When ScMgGa in F-43m is calculated with r²SCAN, the cell volume per atom is 22.3 Å^3/atom.
We ran r²SCAN on BaHf(BO3)2 in R-3m and found that its cell volume per atom is 13.0 Å^3/atom. Experimentally, BaHf(BO3)2 (R3c) has a volume of 13.00 Å³/atom (295 K, diffraction).
We ran r²SCAN on lead(II) carbonate (PbCO3) in P213 and found that its cell volume per atom is 17.8 Å^3/atom. In experiments on PbCO3 (Pnma), the volume is 13.54 Å³/atom (diffraction).
We ran HSE06 on CsKCoO3 in P21/m and found that its cell volume per atom is 20.4 Å^3/atom.
When ferric niobate (FeNbO4) in C2/m is calculated with r2SCAN+U+rVV10, the cell volume per atom is 12.7 Å^3/atom. Measurements on it find a volume of 12.11 Å³/atom (diffraction).
We ran r²SCAN on AlP in P6cc (no spin) and found that its cell volume per atom is 25.4 Å^3/atom.
We ran r²SCAN on V4WO13 in Pmm2 (no spin) and found that its cell volume per atom is 12.9 Å^3/atom.
When Rb2Na3(N3)5 in P-1 is calculated with r²SCAN, the cell volume per atom is 16.6 Å^3/atom.
When Sc6WO12 in R-3 is calculated with r²SCAN, the cell volume per atom is 11.3 Å^3/atom. Measurements on Sc6WO12 (R-3) find a volume of 11.66 Å³/atom (diffraction).
We ran r2SCAN+U+rVV10 on manganous bromide (MnBr2) in Ibam and found that its cell volume per atom is 30.9 Å^3/atom.
We ran r2SCAN+rVV10 on FeTcI6 in Pm and found that its cell volume per atom is 36.6 Å^3/atom.
When TlUOBr4 in C2/m is calculated with r2SCAN+rVV10, the cell volume per atom is 29.8 Å^3/atom.